{"formula": "Al2GaInN4", "sg": "P-4m2", "xc": "DFT-PBE", "atomic volume [Å³ per atom]": 12.1}
{"formula": "Al7As8Ga", "sg": "P-4m2", "case": "+2% biaxial strain in the (001) plane", "xc": "DFT-PBEsol", "atomic volume [Å³ per atom]": 23.3}
{"formula": "SRO", "sg": "Imma", "observed": "SrRuO3 (Pnma): volume = 12.08 Å³/atom (diffraction)", "xc": "SevenNet-0 (machine-learned potential)", "atomic volume [Å³ per atom]": 12.6}
{"formula": "In4SSeTe2", "sg": "P3m1", "xc": "r2SCAN+D3(BJ)", "atomic volume [Å³ per atom]": 31.9}
{"formula": "InN3Sc2", "sg": "P-3m1", "case": "+1% biaxial strain in the (0001) plane", "xc": "DFT (LDA)", "atomic volume [Å³ per atom]": 11.5}
{"formula": "CsF3Tl", "sg": "Fm-3m", "xc": "PET-OMAD-S (machine-learned potential)", "atomic volume [Å³ per atom]": 21.6}
{"formula": "Ag2CuSn", "sg": "Pmn21", "xc": "DFT-PBEsol", "atomic volume [Å³ per atom]": 16.8}
{"formula": "O6SnSrTi2", "sg": "P4/mmm", "case": "at 4.5 GPa", "xc": "AM05", "atomic volume [Å³ per atom]": 11.6}
{"formula": "orthorhombic GeS", "sg": "Pnma", "case": "+2% uniaxial strain along [010]", "observed": "unstrained GeS (Pnma): volume = 20.48 Å³/atom (diffraction)", "xc": "rev-vdW-DF2", "atomic volume [Å³ per atom]": 20.8}
{"formula": "GePt2Si", "sg": "Pmma", "xc": "PET-OMat-S (machine-learned potential)", "atomic volume [Å³ per atom]": 15.8}
{"formula": "Hf4S5Se2Te", "sg": "Cm", "xc": "PET-OMat-S (machine-learned potential)", "atomic volume [Å³ per atom]": 25.2}
{"formula": "KCdSb", "sg": "P4/nmm", "xc": "AM05", "atomic volume [Å³ per atom]": 31.7}
{"formula": "Cd2MgO4Zn", "sg": "Pm", "case": "+3.6% biaxial strain in the (001) plane", "xc": "DFT-PBEsol", "atomic volume [Å³ per atom]": 14.2}
{"formula": "C2GaV", "sg": "P3m1", "case": "+1.5% uniaxial strain along [0001]", "xc": "DFT-r2SCAN", "remark": "doubtful: it relaxed to a cell whose proportions differ from the given one's by over 8%", "atomic volume [Å³ per atom]": 12.1}
{"formula": "CrNiTe2", "sg": "R3m", "xc": "BLYP", "remark": "doubtful", "atomic volume [Å³ per atom]": 28.4}
{"formula": "CoMgO2", "sg": "Pmmm", "case": "+2% biaxial strain in the (100) plane", "xc": "rigid-ion Morse (force field)", "atomic volume [Å³ per atom]": 9.8}
{"formula": "ilmenite (FeO3Ti)", "observed": "volume = 10.53 Å³/atom (diffraction)", "xc": "DFT-PBE", "atomic volume [Å³ per atom]": 10.5}
{"formula": "cubic Ag2O", "sg": "Pn-3m", "observed": "volume = 17.50 Å³/atom (diffraction)", "xc": "DFT-r2SCAN", "atomic volume [Å³ per atom]": 17.9}
{"formula": "VMoN2", "sg": "P-6m2", "case": "+1% uniaxial strain along [11-20]", "xc": "MACE-MPA-0 (machine-learned potential)", "atomic volume [Å³ per atom]": 9.4}
{"formula": "FeLaMn", "sg": "Imma", "xc": "DFT-PBE", "atomic volume [Å³ per atom]": 17.7}
{"formula": "CdFeTe2", "sg": "P-4m2", "case": "+1% biaxial strain in the (001) plane", "xc": "MACE-MPA-0 (machine-learned potential)", "atomic volume [Å³ per atom]": 32.6}
{"formula": "S3Se3Sn2Ti", "sg": "P3m1", "case": "-1.6% biaxial strain in the (0001) plane", "xc": "rev-vdW-DF2", "atomic volume [Å³ per atom]": 22.8}
{"formula": "C5Si3Ti2", "sg": "P3m1", "case": "+1.6% uniaxial strain along [1-100]", "xc": "DFT-PBE", "atomic volume [Å³ per atom]": 11.7}
{"formula": "bismuth triselenide", "sg": "Pnma", "case": "-0.8% biaxial strain in the (010) plane", "observed": "unstrained Bi2Se3 (Pnma): volume = 28.11 Å³/atom (diffraction)", "xc": "MACE-MPA-0+D3(BJ) (machine-learned potential)", "atomic volume [Å³ per atom]": 27.7}